Calculated properties

With SevenNet-l3i5 (machine-learned potential), we obtain for hexagonal trisodium antimonide (#194) (+2.4% biaxial strain in the (11-20) plane) (remark: without LO-TO splitting) a highest-frequency Γ mode without LO–TO splitting of 176 cm⁻¹. With PBEsol, we obtain for Ag3SI (R3) (remark: without LO-TO splitting) a highest-frequency Γ mode without LO–TO splitting of 252 cm⁻¹. Calculations on L12 GaFe3 (-2.4% uniaxial strain along [001], other dimensions held) with PET-OMat-S (machine-learned potential) (remark: without LO-TO splitting) yield a highest-frequency Γ mode without LO–TO splitting of 294 cm⁻¹. With PBE, we obtain for cubic PbLu3S4 (#221) (on the lattice of Lu3ScS4) (remark: without LO-TO splitting) a highest-frequency Γ mode without LO–TO splitting of 289 cm⁻¹. Calculations on rhombohedral sodium lutetium sulfide (#166) (+1.2% shear strain between [1-100] and [11-20]) with r2SCAN (remark: without LO-TO splitting) yield a highest-frequency Γ mode without LO–TO splitting of 290 cm⁻¹. With PET-OMat-S (machine-learned potential), we obtain for trigonal Hg6SeS2Te3 (#157) (remark: without LO-TO splitting) a highest-frequency Γ mode without LO–TO splitting of 230 cm⁻¹. Calculations on trigonal scandium(III) fluoride (#164) with PBEsol (remark: without LO-TO splitting) yield a highest-frequency Γ mode without LO–TO splitting of 468 cm⁻¹. Experimentally, ScF3 (Pm-3m) has a highest zone-centre phonon of 520 cm⁻¹ (powder, infrared absorption band). With CHGNet 0.3.0+D3(BJ) (machine-learned potential), we obtain for wurtzite cadmium monosulfide (remark: without LO-TO splitting) a highest-frequency Γ mode without LO–TO splitting of 288 cm⁻¹. When CdS (F-43m) is measured, the highest zone-centre phonon is 246 cm⁻¹ (film, 4.1 nm, 100 K, in situ resonant Raman). With PBE, we obtain for tetragonal Mo3Ta3N4 (#99) (+1% uniaxial strain along [110]) (remark: without LO-TO splitting) a highest-frequency Γ mode without LO–TO splitting of 595 cm⁻¹. With Stillinger-Weber (force field), we obtain for a sheet of Mo3S4Se2 (-0.5% biaxial strain in its plane) (remark: without LO-TO splitting) a highest-frequency Γ mode without LO–TO splitting of 496 cm⁻¹. Calculations on rhombohedral ordered Sc0.8Al0.2N (#166) with MACE-MPA-0+D3(BJ) (machine-learned potential) (remark: without LO-TO splitting) yield a highest-frequency Γ mode without LO–TO splitting of 688 cm⁻¹. With PBE, we obtain for wurtzite cadmium(II) selenide (-2.4% biaxial strain in the (0001) plane) (remark: without LO-TO splitting) a highest-frequency Γ mode without LO–TO splitting of 178 cm⁻¹. With PET-OMat-S (machine-learned potential), we obtain for Li3AuCl4 (I4/mmm) (remark: without LO-TO splitting) a highest-frequency Γ mode without LO–TO splitting of 234 cm⁻¹. Calculations on monoclinic PbSi5N8 (#6) with MACE-MPA-0 (machine-learned potential) (remark: without LO-TO splitting) yield a highest-frequency Γ mode without LO–TO splitting of 922 cm⁻¹. Calculations on orthorhombic gallium orthovanadate (#65) with MACE-MPA-0+D3(BJ) (machine-learned potential) (remark: without LO-TO splitting) yield a highest-frequency Γ mode without LO–TO splitting of 757 cm⁻¹. With CHGNet 0.3.0 (machine-learned potential), we obtain for half-Heusler lithium zinc nitride (+1.6% biaxial strain in the (110) plane, other dimensions held) (remark: without LO-TO splitting) a highest-frequency Γ mode without LO–TO splitting of 336 cm⁻¹.